Calculated properties

formula, space group, case, theory, remark, result, experiment
MgB2GeN4, I-42m, [100] axis strained uniaxially by +2.4%, DFT-PBEsol, -, "energy relative to the unstrained cell 3.720 meV/atom; uniaxial stress, positive in tension 6.016 GPa", -
α-bismuth selenide, -, "+2.4% [11-20] uniaxial strain, lateral dimensions fixed", r²SCAN+D3(BJ), -, mean distance to the nearest neighbour 2.896 Å; shortest distance from Bi to its first shell of neighbours 2.850 Å; longest distance from Bi to its first shell of neighbours 3.094 Å, -
CaYZn2Ga4, Amm2, -, DFT-PBEsol, without LO-TO splitting, highest zone-center phonon frequency 227 cm-1, -
GaAlAsSb, Pmm2, -, DFT-HSE06, -, calculated band gap 0.84 eV, -
Ba2TeCl2, P-3m1, -, TASK, -, calculated smallest direct gap 4.716 eV, -
ZrPb2S5Se, P3m1, -, HSE06+D3(BJ), -, calculated band gap 0.69 eV, -
Ni3Ge, P63/mmc, -, DFT-HSE06, -, density of states within about 0.2 eV of the Fermi level 0.308 states/eV per atom, -
Si2Se2SO, C2, -, AM05, -, energy of mixing from Si2S3O and Si2Se3O in the C2 structure 3.052 meV/atom, -
AuMg4, I4/mmm, -, DFT-r2SCAN, -, lowest optical phonon at the zone centre (negative if imaginary) 81.92 cm⁻¹, -
ZnCdAl4O8, C2/m, -, HISS, doubtful, hole mass (harmonic mean over directions) 1.535 m_e, -
Li2HfBr2I4, C2/m, -, TM, -, volume 34.6 Å³/atom, -
VRu2Zn, P4/mmm, [110] axis strained uniaxially by -1.5%, DFT-HSE06, without LO-TO splitting, highest zone-center phonon frequency 302 cm-1, -
TaNiCo4, F-43m, -, PET-OMat-S (machine-learned potential), without LO-TO splitting, highest zone-center phonon frequency 383 cm-1, -
CoCu2In, P4/mmm, -, DFT-r2SCAN, "doubtful: the run may have ended in a false, metastable or unconverged electronic or spin state", phonon-limited resistivity at 300 K 11.9 μΩ cm, -
Sc3Y2GaN6, P-6m2, -, MACE-MPA-0 (machine-learned potential), -, volume 14.5 Å³/atom, -
Ti2CN4, P-3m1, -, vdW-DF, -, mean electron effective mass 1.20 m_e, -
CoNi, Pm-3m, -, DFT-PBEsol, -, density of states within about 0.2 eV of the Fermi level 1.787 states/eV per atom; mean Fermi velocity 2.192 10⁵ m/s; spin polarisation near the Fermi level -79.70 %; largest spin moment on one atom 1.656 μB, "CoNi (alloy, Fm-3m): ordered moment 1.8 μB (for Co, neutron diffuse scattering)"
TaPt2Ag, I4/mmm, at the lattice parameters of HfPt2Ag, BEEF-vdW, -, "density of states within about 0.2 eV of the Fermi level 0.614 states/eV per atom; mean Fermi velocity 2.436 10⁵ m/s; Drude plasma energy (mean over directions) 2.694 eV; Drude plasma energy (in the basal plane) 2.734 eV; Drude plasma energy (along c) 2.612 eV; resistivity times mean free path, ρλ (mean over directions) 24.36 10⁻¹⁶ Ω m²", -
RbNaTeCl6, P312, "-3.6% [1-100] uniaxial strain, lateral dimensions fixed", DFT-PBEsol, without LO-TO splitting, highest zone-center phonon frequency 279 cm-1, -
CdMg4SSe4, I-4m2, -, r²SCAN+D3(BJ), doubtful: it includes the strain energy of another functional's geometry, formation energy -1.36 eV/atom, -
Ba2GeSiN4, I-4, -, MACE-MPA-0+D3(BJ) (machine-learned potential), without LO-TO splitting, highest zone-center phonon frequency 836 cm-1, -
KTl2InBr4, P2/m, -, DFT-r2SCAN, -, calculated band gap 2.14 eV, -
palladium monogermanide, P213, under an applied pressure of 15 GPa, DFT-PBEsol, without LO-TO splitting, highest zone-center phonon frequency 228 cm-1, -
CoCu, Amm2, -, DFT-PBEsol, -, bulk modulus 199 GPa, -
Heusler MnCo2Sn, -, -, DFT-PBEsol, -, volume 12.8 Å³/atom, volume 13.57 Å³/atom (diffraction)
CsRb2Bi, Fm-3m, -, DFT-HSE06, without LO-TO splitting, highest zone-center phonon frequency 70 cm-1, -
CdHgZn2Te4, Cm, -, TASK, -, calculated smallest direct gap 1.302 eV, -
SrBiO3, R-3, -, PBEsol+D3(BJ), -, calculated band gap 0.42 eV, -
hexagonal boron nitride, -, -, rev-vdW-DF2, -, volume 8.9 Å³/atom, volume 9.04 Å³/atom (diffraction)
W4Se3STe4, Cm, -, PET-OMAD-S+D3(BJ) (machine-learned potential), -, bulk modulus 67 GPa, -
InGa3As2Sb2, R3m, -, DFT-PBEsol, -, formation energy -0.14 eV/atom, -
Be3ZnS3Se, P3m1, -, DFT-HSE06, -, volume 16.4 Å³/atom, -